DFT results

1. CdI2-type silicon(IV) sulfide [#164]: vdW-DF3-opt2 (remark: without LO-TO splitting) highest zone-center phonon 560 cm⁻¹; vs observed: SiS2 (bulk chain structure of edge-sharing tetrahedra, Ibam): highest zone-centre phonon = 630 cm⁻¹ (Raman)
2. InPtCu2 [#139]: PET-MAD-S 1.6 (machine-learned potential) (remark: without LO-TO splitting) highest zone-center phonon 206 cm⁻¹